First-principles data

Formula, Symmetry, measured, Theory, Bulk modulus B0 [GPa]
Ba₂Ge₄Ni₅, #12, -, r2SCAN, 69
KCaFe4P4, P4/mmm, -, r2SCAN, 51
BiPr₂Te, #141, -, r2SCAN+rVV10, 59
Bi₃La₂Sb₃Sr₆, #5, -, r2SCAN, 37
BaCu, #166, -, r2SCAN+rVV10, 19
La₂O₃Y, #164, -, r2SCAN, 135
chromium tantalate (CrTaO₄), #65, "CrTaO4 (alloy, P42/mnm): bulk modulus = 181 GPa", r2SCAN+U, 237
ordered Mg₀.₂Cd₀.₈Te, #119, -, r2SCAN+rVV10, 42
BaCdBi2, I4/mmm, -, r2SCAN+rVV10, 36
Ga₂Hf₂Tc, #55, -, r2SCAN, 154
AgGaTeSe, Cc, -, r2SCAN+rVV10, 55
gray As, R-3m, bulk modulus = 63.1 GPa (298 K), r2SCAN+D4, 40
B₇Ga₂₄N₃₂Os, #1, -, r2SCAN, 200
quaternary Heusler MnCoRhSn, F-43m, -, r2SCAN, 168
Si₄Y₃, #63, -, r2SCAN, 79
Bi2W2O9, Pbcn, -, r2SCAN+rVV10, 78
ScSn₆Te₈, #148, -, r2SCAN+rVV10, 22
Er₅GaS₄, #87, -, r2SCAN+rVV10, 95
Cd2SnS4, I-42m, -, r2SCAN, 29
C₃Nb₂Ta, #12, -, r2SCAN, 321
Fe₃MgO₁₂Sr₄, #229, -, r2SCAN, 151
FeOCl-type titanium nitride bromide, -, -, r2SCAN+rVV10, 49
AsC₂Sc₄, #63, -, r2SCAN, 121
Nb₄O₁₂V, #1, -, r2SCAN+U, 90
BiO₄₈V₁₆Zn₁₅, #1, -, r2SCAN+U, 146
Hf₅N₃Sn₂, #166, -, r2SCAN, 179
Cd₈Hg₇S₈Se₈W, #1, -, r2SCAN+rVV10, 54
MgN₄Ti₃, #65, -, r2SCAN, 261
ordered Ta₁.₅Nb₀.₅Co, #42, -, r2SCAN, 230
Cr₃LiO₈, #58, -, r2SCAN+U, 55
CrRh₄₈W₁₅, #42, -, r2SCAN, 306
NdPt, #62, -, r2SCAN, 101